{"compound": "Mg₂PbS₃", "space_group": "P-3m1", "method": "PET-OMat-S (machine-learned potential)", "bulk modulus K [GPa]": 65}
{"compound": "CaAgTeI", "space_group": "R-3m", "method": "PET-OMat-S+D3(BJ) (machine-learned potential)", "frequency of the lowest Γ-point optical mode (negative values denote imaginary frequencies) [cm⁻¹]": 22.23}
{"compound": "Li₂TiCl₆", "space_group": "R-3", "method": "r2SCAN+D3(BJ)", "hole effective mass (harmonic mean over directions) [m0]": 1.352}
{"compound": "InAl₆N₇", "space_group": "R3m", "system": "-0.5% axial strain in the [0001] direction", "method": "SevenNet-0+D3(BJ) (machine-learned potential)", "volume per atom [Å³ per atom]": 11.1}
{"compound": "Cs₂PtP₂", "space_group": "Cmcm", "method": "DFT-r2SCAN", "calculated direct band gap [eV]": 1.251}
{"compound": "CdHg₃Zn₄Se₈", "space_group": "P3m1", "method": "DFT-PBEsol", "remark": "without LO-TO splitting", "top zone-centre optical mode [cm⁻¹]": 226}
{"compound": "TiIr₂In", "space_group": "I4/mmm", "method": "DFT-PBEsol", "formation energy per atom [eV/atom]": -0.56}
{"compound": "Bi-I", "system": "+3% axial strain in the [1-100] direction", "experimental value": "unstrained Bi (R-3m): volume 35.38 Å³/atom (diffraction)", "method": "r2SCAN+rVV10", "volume per atom [Å³ per atom]": 35.5}